Calculated properties

When the (10-10) surface of wurtzite BeO (space group P63mc) (4.7 Å film) is calculated with HSE06@PBE, the IP is 8.2 eV. We ran DFT (PBEsol) on the TiGa3(111) surface (space group Pm-3m) (thickness t = 6.8 Å) and found that its surface energy per unit area is 0.8 J/m². When V_Sn (q = 0) (site 1 of 3) in ordered Sn0.75Ge0.25O2 (space group Pmmm) (24-atom cell, μi = μi(pure element)) is calculated with DFT (PBEsol), the formation energy E_f is 12.3 eV. When MoVS2Te2 (space group P3m1) is calculated with DFT (LDA), the DOS within ~0.4 eV of EF is 0.372 states/eV per atom, the electron spin polarization in an energy window around EF is -23.00 % and the maximum local spin moment is 0.788 Bohr magnetons. We ran SevenNet-0 (machine-learned potential) on K2Li8TaNbO10 (space group P1) and found that its G_VRH is 38.62 GPa, its modulus of elasticity (Hill average) is 96.55 GPa, its highest phonon frequency at q = 0 for the cell used in the calculation is 773.8 1/cm, its mixing energy relative to KLi4NbO5 and KLi4TaO5 in the P-1 structure is -0.139 meV atom⁻¹, its Hill-averaged Poisson ratio is 0.250 and its longitudinal wave velocity of the polycrystalline aggregate is 5.553 km s⁻¹. We ran PET-OMat-S (machine-learned potential) on the FeNiB2(100) surface (space group Pmn2_1) (thickness t = 6.1 Å) and found that its surface energy per unit area is 2.8 J/m². We ran HSE06@PBE on a nanosheet of W3S5Se (space group Cm) (1-layer) (remark: doubtful) and found that its IP is 5.7 eV. As measured, bulk GeTe (distorted rock salt, R3m) has a band gap of 0.6 eV. When the alpha-GeTe(11-20) surface (space group R3m) (thickness t = 4.2 Å) is calculated with HSE06@PBE, the computed band gap is 0.8 eV. When WMnAs (space group P4/nmm) is calculated with MACE-MPA-0 (machine-learned potential), the elastic stiffness coefficient c11 is 147.4 GPa, the elastic stiffness coefficient c12 is 113.4 GPa, the elastic stiffness coefficient c13 is 111.7 GPa, the elastic stiffness coefficient c33 is 346.7 GPa and the elastic stiffness coefficient c44 is -93.28 GPa. When the ordered Ga0.5In0.5Sb(11-20) surface (space group P3m1) (thickness t = 6.6 Å) is calculated with DFT (LDA), the surface energy per unit area is 0.5 J/m². When the InAl2P3(11-20) surface (space group P3m1) (thickness t = 7.9 Å) is calculated with PET-OMAD-S+D3(BJ) (machine-learned potential), the surface energy per unit area is 1.1 J/m². When the LaSO(110) surface (space group Cmce) (thickness t = 8.1 Å) is calculated with PBE0@PBE, the IP is 4.8 eV.